(100) SnHfO4 surface (P21/m, no. 11), slab thickness = 11.3 Å by r2SCAN meta-GGA → ionisation energy 7.20 eV
YRh2Si2 (I4/mmm), (100) surface, 4.0 Å film by r2SCAN meta-GGA → E_surf 2.04 J/m^2
diaspore (HAlO2), (110)-oriented surface, slab thickness = 6.9 Å by PBE+D4 (remark: doubtful: it includes the strain energy of another functional's geometry) → E_surf 2.42 J/m^2 [experimental value: HAlO2 (boehmite, Cmcm): mean surface energy 0.5 J/m² (surface enthalpy)]
Mg6S2Se3Te (Pm, no. 6) by DFT (PBEsol) → calculated bandgap energy 1.70 eV
(110) monoclinic Nb6C5 surface (C2/m, no. 12), slab thickness = 9.0 Å by BLYP (remark: doubtful: it includes the strain energy of another functional's geometry) → E_surf 2.26 J/m^2
4H-niobium diselenide (P-6m2, no. 187), 2D form, 2L by rev-vdW-DF2 → WF 5.80 eV [experimental value: NbSe2 (P63/mmc): work function 5.9 eV]
Nb2Mo3 (C2/m), (001) surface, 13.7 Å film by optB88-vdW (remark: doubtful: it includes the strain energy of another functional's geometry) → E_surf 2.98 J/m^2
NbSiAs (P4/nmm, no. 129), Ta-for-Nb substitution (Ta(Nb)), 1 out of 8 by AM05 → average DOS within approximately ±0.4 eV of the Fermi level 0.246 states/eV per atom
MnCoCTe (Pmn21, no. 31) by r2SCAN meta-GGA → average DOS within approximately ±0.2 eV of the Fermi level 0.431 states/eV per atom, spin polarization near the Fermi level -12.44 %, maximum spin magnetic moment on a single atom 2.557 μ_B
MoW2NbSi8 (P2/m, no. 10), neutral Si-site vacancy (V(Si)) (next to 2 Mo, 5 Si and 3 W), pure-element reservoirs, 24-atom supercell by PET-OMat-S (machine-learned potential) → ΔEf 2.72 eV
(11-20) Sc2CSe surface (R3m, no. 160), slab thickness = 9.5 Å by r2SCAN meta-GGA → E_surf 0.72 J/m^2
TlBPAs (R3m, no. 160), Ge-for-As substitution (Ge(As)), x_Ge = 25% by DFT (PBE) → average DOS within approximately ±0.4 eV of the Fermi level 0.174 states/eV per atom
SnSSe (P3m1, no. 156), Te-for-Se substitution (Te(Se)) (site 2 of 3), 1 out of 12 by LAK (remark: doubtful: it includes the strain energy of another functional's geometry) → substitutional energy 0.79 eV
Si3Ge5 (P-43m) by GFN1-xTB (tight binding) → mean atomic volume 23.4 Å³ per atom
CoNiB2 (C2/m), (100) surface, 3.6 Å film by PW91 (remark: doubtful: it includes the strain energy of another functional's geometry) → E_surf 2.36 J/m^2
ZrHf3SSe7 (Cm, no. 8), 2D form, 2L by DFT (PBE) → E_vac − E_CBM 5.25 eV
boron nitride (P-6m2, no. 187), 2D form, 1L by WC → directionally averaged hole effective mass (harmonic mean) 0.638 m₀
(11-20) AlGaNP surface (P3m1, no. 156), slab thickness = 7.0 Å by DFT-LDA → E_vac − E_CBM 4.02 eV
MoWTe4 (Cm, no. 8), 2D form, 1L by HSE06 hybrid DFT → calculated minimum direct band gap 1.490 eV
(001) Cr2MoGe6 surface (C222, no. 21), slab thickness = 20.0 Å by DFT (PBEsol) (remark: doubtful: it includes the strain energy of another functional's geometry) → E_surf 1.37 J/m^2
W4SSe7 (Pm, no. 6) by r2SCAN+D3(BJ) → unit-cell parameter a 5.680 Å, b-axis lattice constant 3.280 Å, c-axis length 13.02 Å
(001) Zr3CN2 surface (I4/mmm, no. 139), slab thickness = 6.9 Å by DFT (PBE) → average DOS within approximately ±0.2 eV of the Fermi level 0.251 states/eV per atom
CdMg4O5 (Immm, no. 71) by DFT (PBE) → calculated minimum direct band gap 2.691 eV
Nb2TiCN2 (P-3m1, no. 164), neutral Ti-site vacancy (V(Ti)), periodic cell with 24 atoms by DFT (PBE) → average nearest-neighbor outward relaxation at the defect site 0.085 Å, largest displacement of a host atom 0.095 Å
Al2TeSe (R3m, no. 160), 2D form, 1L by SevenNet-l3i5+D3(BJ) (machine-learned potential) → cleavage energy 0.24 J/m^2
(110) magnesium oxide surface (Fm-3m, no. 225), slab thickness = 6.0 Å by HSE06@PBE → calculated minimum direct band gap 3.604 eV [experimental value: bulk MgO (Fm-3m): band gap 7.8 eV]
Mo4TaSc (F-43m, no. 216), neutral Mo on the Ta site (Mo(Ta)), periodic cell with 24 atoms by DFT (PBE) → average nearest-neighbor outward relaxation at the defect site -0.005 Å, largest displacement of a host atom 0.006 Å
Zr5Al2C3 (R-3m), B substituting for C (site 1 of 2), 1 in 9 by DFT (PBEsol) (remark: doubtful: it relaxed to a cell whose proportions differ from the given one's by over 8%) → substitutional energy 1.28 eV
(100) Nb2GeSe surface (Imm2, no. 44), slab thickness = 6.9 Å by PBE+SOC → WF 4.36 eV
(110) cubic aluminum arsenide surface, slab thickness = 6.1 Å by DFT (PBE) → nearest-neighbor distance averaged over all atoms 2.468 Å, film thickness (nucleus to nucleus) 4.505 Å, minimum atomic pair distance r_min 2.453 Å
ZnTe (F-43m), (110) surface, 12.9 Å film by HSE06 hybrid DFT → calculated minimum direct band gap 2.629 eV [experimental value: bulk ZnTe (F-43m): band gap 2.26 eV (298 K)]
W2TaSi6 (C2/m, no. 12) by AM05 → average DOS within approximately ±0.4 eV of the Fermi level 0.224 states/eV per atom